{"formula": "PdTe2", "sg": "Pa-3", "xc": "r2SCAN+rVV10", "V/N [Å^3/atom]": 24, "lab value": "PdTe2 (P-3m1): volume = 23.90 Å³/atom (113 K, diffraction)"}
{"formula": "NaSb2", "sg": "C2/m", "xc": "r2SCAN", "V/N [Å^3/atom]": 33}